## wurtzite aluminium arsenide (P6₃mc, #186)
HSE06@PBE results
calculated band-gap energy: 2.36 eV
measured: AlAs (cubic, F-43m): band gap 2.16 eV (indirect)

## orthorhombic GaAl₄P₅ (Imm2, #44)
SCAN results
calculated band-gap energy: 1.89 eV

## orthorhombic Cs₂CdSnBr₅Cl (Amm2, #38)
HSE06@PBE results
calculated band-gap energy: 1.16 eV

## monoclinic SnGe₃S₄ (C2/m, #12), (001) in-plane biaxial strain of -3%, no out-of-plane cell relaxation
GGA-PBEsol results
calculated band-gap energy: 0.00 eV
measured: Ge0.75Sn0.25S (Pnma): band gap 1.4 eV (nanostructure, diffuse reflectance)

## rock-salt lanthanum mononitride (Fm3̄m, #225), +3% shear deformation between [110] and [001]
WC results
calculated band-gap energy: 0.00 eV

## monoclinic SnGeSb₄Te₈ (P2/m, #10)
rSCAN results
calculated band-gap energy: 0.00 eV

## monoclinic ZrMoO₅ (Pm, #6)
PBE0@PBE results
calculated band-gap energy: 3.00 eV

## orthorhombic Co₃PdSi₈ (Cmmm, #65)
BLYP results
calculated band-gap energy: 0.00 eV

## trigonal Zn₃SeTe₂ (P3m1, #156)
r²SCAN results
calculated band-gap energy: 1.16 eV

## cubic boron antimonide (F4̄3m, #216)
PBE+D3(BJ) results
calculated band-gap energy: 0.72 eV

## marcasite-type iron diphosphide (Pnnm, #58)
r²SCAN results
calculated band-gap energy: 0.69 eV
measured: band gap 0.4 eV (C18)

## HfTiO4 (C2), -1% biaxial strain in the (001) plane
GLLB-SC results
calculated band-gap energy: 4.64 eV
measured: HfTiO4 (orthorhombic, Pbcn): optical gap 3.42 eV (nanostructure, nanocrystalline sputtered film, allowed indirect transition, optical transmission)

## monoclinic Ga₃PAs₂ (Cc, #9)
PBE0@PBE results
calculated band-gap energy: 2.37 eV

## MgZnO2 (P4/mmm)
HSE06@PBE results
calculated band-gap energy: 3.49 eV
measured: MgZnO2 (alloy, P63mc): band gap 4.5 eV (film)

## ZrPtS4 (P2/m), +2.25% shear strain between [010] and [001]
GW (G0W0@LDA) results
calculated band-gap energy: 1.20 eV

## tetragonal LaPt₂Ge₂ (I4/mmm, #139), at p = 8 GPa
LDA results
calculated band-gap energy: 0.00 eV
measured: LaPt2Ge2 (P21/c) at ambient pressure: band gap 0 eV (a metal, no gap)